Task: estimate the PBE result for orthorhombic NbMoRuCo (Pmmm).
Answer: volume per atom 14.4 Å³ per atom

Q: What does r2SCAN give for Sc2InGaO6 (R3) (+3% uniaxial strain along [1-100])?
A: The volume per atom is 11.5 Å³ per atom.

Q: What does r2SCAN give for monoclinic Ag2In (Cm) ((001) plane strained biaxially by -1.2%)?
A: The volume per atom is 18.9 Å³ per atom.

Task: estimate the SevenNet-l3i5 (machine-learned potential) result for tetragonal Ba3Ti2SnO9 (P4/mmm) (under an applied pressure of 4 GPa).
Answer: volume per atom 13.3 Å³ per atom

Task: estimate the GFN1-xTB (tight binding) result for cubic SnSi7 (P-43m) ((001) plane strained biaxially by +0.5%).
Answer: volume per atom 23.1 Å³ per atom

Task: estimate the GFN1-xTB (tight binding) result for rhombohedral ZrSi2N4 (R3m) ((0001) plane strained biaxially by +1.2%) (remark: doubtful: it relaxed to a cell whose proportions differ from the given one's by over 8%).
Answer: volume per atom 10.3 Å³ per atom

Task: estimate the PBE result for Y2Sc3N5 (Immm).
Answer: volume per atom 12.9 Å³ per atom

Q: What does PET-OMat-S (machine-learned potential) give for monoclinic CaTiCd4Sb4 (P2/m)?
A: The volume per atom is 27.6 Å³ per atom.

Q: What does SevenNet-0 (machine-learned potential) give for LiRuIn2 (Fm-3m) (+3% biaxial strain in the (110) plane)?
A: The volume per atom is 18.0 Å³ per atom.
As measured, unstrained LiRuIn2 (Fm-3m) has a volume of 16.69 Å³/atom (diffraction).

Q: What does PBEsol give for CoAg2Al (P3m1) (+1.5% uniaxial strain along [11-20])?
A: The volume per atom is 14.6 Å³ per atom.

Task: estimate the PBEsol result for orthorhombic SnGe7 (Amm2).
Answer: volume per atom 25.8 Å³ per atom

Task: estimate the r2SCAN+D3(BJ) result for orthorhombic Ru11Rh (Amm2) ((010) plane strained biaxially by -2.4%).
Answer: volume per atom 13.0 Å³ per atom

Task: estimate the PBEsol result for hexagonal TiSiC2 (P63mc).
Answer: volume per atom 11.6 Å³ per atom

Q: What does PBE+D3(BJ) give for trigonal VReSTe3 (P3m1) (under an applied pressure of 3 GPa)?
A: The volume per atom is 20.0 Å³ per atom.

Q: What does PET-MAD-S 1.6 (machine-learned potential) give for trigonal sulfur (S) (P3121)?
A: The volume per atom is 27.6 Å³ per atom.
Experiment gives S (Fddd) a volume of 25.76 Å³/atom (298 K, diffraction).

Task: estimate the AM05 result for aluminum (Al) (under an applied pressure of 8 GPa).
Answer: volume per atom 14.9 Å³ per atom
When Al (Fm-3m) at ambient pressure is measured, the volume is 16.41 Å³/atom (diffraction).

Task: estimate the PET-OMAD-S (machine-learned potential) result for trigonal In2GaP2As (P3m1) ((10-10) plane strained biaxially by +2%).
Answer: volume per atom 25.2 Å³ per atom

Q: What does PBE give for tetragonal Pb3SnSe4 (P4/mmm)?
A: The volume per atom is 29.5 Å³ per atom.

Task: estimate the CHGNet 0.3.0 (machine-learned potential) result for Ni2Ge (Pnma) (+0.75% biaxial strain in the (010) plane).
Answer: volume per atom 12.0 Å³ per atom

Q: What does PBE give for epsilon-tantalum nitride (P-62m) ((10-10) plane strained biaxially by +0.75%)?
A: The volume per atom is 11.7 Å³ per atom.
In experiments on unstrained TaN (P-62m), the volume is 11.34 Å³/atom (diffraction).

Task: estimate the PBEsol result for tetragonal tantalum (P42/mnm) (uniaxially strained by -3% along [001]).
Answer: volume per atom 17.9 Å³ per atom
When unstrained Ta (P-421m) is measured, the volume is 18.41 Å³/atom (diffraction).

Task: estimate the PET-MAD-S 1.6+D3(BJ) (machine-learned potential) result for rhombohedral BiSbTe3 (R3m) (uniaxially strained by +1.5% along [11-20]).
Answer: volume per atom 34.1 Å³ per atom

Task: estimate the PBEsol result for BaSrZrRuO6 (Pmmm).
Answer: volume per atom 13.3 Å³ per atom

Task: estimate the PBEsol result for LaLi2In (Fm-3m) (at 2 GPa).
Answer: volume per atom 20.8 Å³ per atom